Computed values

## AlCuSSe (No. 8)
DFT (PBEsol) results
N(E) within ~0.4 eV of E_F: 0.151 states/eV per atom
G_VRH: 23.40 GPa
Young's modulus (Voigt–Reuss–Hill average): 63.64 GPa
highest zone-center phonon frequency of the computed cell: 486.3 cm^-1
ΔH_mix relative to CuAlSe2 (P3m1) and CuAlS2 (P3m1): 13.21 meV/atom
Poisson's ratio (Voigt–Reuss–Hill average): 0.360

## Al7As5Sb2 (No. 119)
vdW-DF3-opt1 results
remark: doubtful: it includes the strain energy of another functional's geometry
formation energy per atom: -0.4 eV atom⁻¹

## SnCdS2 (C2), on the lattice of SnHgS2
B1WC results
computed E_g (direct): 1.828 eV

## AlCo2Rh (No. 123)
r2SCAN meta-GGA results
atomic volume: 12 Å^3/atom

## Cd3Hg2S4Te (R3m)
r2SCAN meta-GGA results
formation energy per atom: -0.5 eV atom⁻¹

## L12 PbPt3 (No. 221)
r2SCAN+rVV10 results
N(E) within ~0.2 eV of E_F: 0.284 states/eV per atom
mean magnitude of the group velocity on the Fermi surface: 3.063 10⁵ m/s

## BaMg3N4Sn (No. 8)
PET-OMat-S (machine-learned potential) results
softest optical mode frequency at q = 0 (negative if unstable): 63.80 cm^-1

## IrRhTaZn (No. 119), uniaxial strain ∥ [001]: -0.75%
OFR2 results
N(E) within ~0.2 eV of E_F: 0.283 states/eV per atom
mean magnitude of the group velocity on the Fermi surface: 7.131 10⁵ m/s
strain energy: 0.348 meV/atom
applied uniaxial stress (σ > 0 for tension): -1.321 GPa

## AgAl2CuTi2 (No. 187)
EAM (force field) results
remark: doubtful: it relaxed to a cell whose proportions differ from the given one's by over 8%
atomic volume: 17 Å^3/atom

## GaPS2Se2 (No. 5)
N12 results
computed E_g (direct): 2.074 eV

## C2N2NbTi3 (No. 65)
r2SCAN meta-GGA results
formation energy per atom: -1.4 eV atom⁻¹

## YRhS (F-43m)
r2SCAN meta-GGA results
formation energy per atom: -1.2 eV atom⁻¹

## AuTa2Zn (No. 123)
OFR2 results
atomic volume: 16 Å^3/atom

## Mg5S2Te4Zn (No. 156)
DFT (PBEsol) results
atomic volume: 29 Å^3/atom

## η-N2Ti3, external pressure of 10 GPa
DFT-LDA results
atomic volume: 10 Å^3/atom

## LaCuIn2Si (Imm2)
r2SCAN meta-GGA results
remark: without LO-TO splitting
highest optical phonon frequency at Γ: 316 cm^-1

## zinc-blende SeZn, external pressure of 0.5 GPa
Stillinger-Weber (force field) results
atomic volume: 23 Å^3/atom
measured: SeZn (F-43m) at ambient pressure: volume = 22.76 Å³/atom (diffraction)

## AlCu2Rh (No. 99)
PET-OMat-S (machine-learned potential) results
G_VRH: 59.45 GPa
Young's modulus (Voigt–Reuss–Hill average): 158.3 GPa
Poisson's ratio (Voigt–Reuss–Hill average): 0.332

## Hf2NbSe2Te4 (P3m1), +1.5% uniaxial strain along [11-20], other dimensions held
r2SCAN+D3(BJ) results
average nearest-neighbor distance: 2.780 Å
shortest Se–X distance (X in the first shell): 2.676 Å
maximum first-shell bond length around selenium: 2.689 Å

## FeMnPt2 (No. 119)
AM05 results
magnetic moment: 0.1 μB/atom

## OScTi (No. 129)
DFT (PBEsol) results
remark: without LO-TO splitting
highest optical phonon frequency at Γ: 453 cm^-1

## InBSb2 (P-4m2)
r2SCAN+D4 results
atomic volume: 26 Å^3/atom

## half-Heusler IrSnTa
DFT (PBEsol) results
elastic stiffness c44: 86.49 GPa
Poisson's ratio (Voigt–Reuss–Hill average): 0.322
aggregate compressional wave velocity V_P: 4.683 km s⁻¹
transverse acoustic velocity v_T in polycrystalline form: 2.401 km s⁻¹
Debye temperature Θ_D from the average sound velocity: 297.2 K

## AlB2GaN4 (No. 8), (100) plane strained biaxially by -2.4%
TM results
remark: doubtful: the cell isn't fully relaxed
atomic volume: 8 Å^3/atom